{"formula": "TaNbN2", "sg": "P3m1", "xc": "DFT (PBEsol)", "average DOS within approximately ±0.2 eV of the Fermi level [states/eV per atom]": 0.249, "mean Fermi speed [10⁵ m/s]": 3.351}
{"formula": "ThAl4C4", "sg": "I4/m", "xc": "PET-OMat-S (machine-learned potential)", "shear modulus (VRH average) [GPa]": 94.35, "VRH Young's modulus [GPa]": 235.4, "C11 [GPa]": 296.4, "C12 [GPa]": 80.21, "C13 [GPa]": 72.00, "C33 [GPa]": 360.7}
{"formula": "LaAuIn", "sg": "P-62m", "case": "on the lattice of LaRhIn", "xc": "DFT (PBE)", "⟨d_NN⟩ [Å]": 2.945, "average of the 9 shortest interatomic distances from the Au site [Å]": 3.017}
{"formula": "CuCdS2", "sg": "P-4m2", "case": "at 6 GPa", "xc": "RPBE", "average DOS within approximately ±0.2 eV of the Fermi level [states/eV per atom]": 0.745, "mean Fermi speed [10⁵ m/s]": 3.049}
{"formula": "CsGa7", "sg": "R-3m", "case": "+2% uniaxial strain along [0001]", "xc": "r2SCAN meta-GGA", "volume [Å³/atom]": 23.3, "observed": "unstrained CsGa7 (R-3m): volume 22.97 Å³/atom (diffraction)"}
{"formula": "Fe5Co3PtNi", "sg": "Amm2", "case": "-1% biaxial strain in the (001) plane", "xc": "DFT (PBEsol)", "average DOS within approximately ±0.2 eV of the Fermi level [states/eV per atom]": 1.036, "spin polarization ratio near the Fermi energy [%]": -36.61, "highest spin moment of any atom [Bohr magnetons]": 2.591, "strain energy E_s [meV atom⁻¹]": 1.123, "⟨σ_∥⟩ (tension positive) [GPa]": -1.759}
{"formula": "TlGeBrI2", "sg": "Cm", "case": "on the lattice of CsGeBrI2", "xc": "r2SCAN meta-GGA", "calculated minimum direct band gap [eV]": 0.877}
{"formula": "Eu2GaAl3", "sg": "R-3m", "xc": "r2SCAN meta-GGA", "net spin moment [μB per atom]": 2.35}